First-principles data

PET-OMAD-S+D3(BJ) (machine-learned potential) gives cesium sodium yttrium chloride (space group Fm-3m, #225) a mean atomic volume of 28.8 Å3/atom. Measurements on it find a volume of 30.97 Å³/atom (diffraction).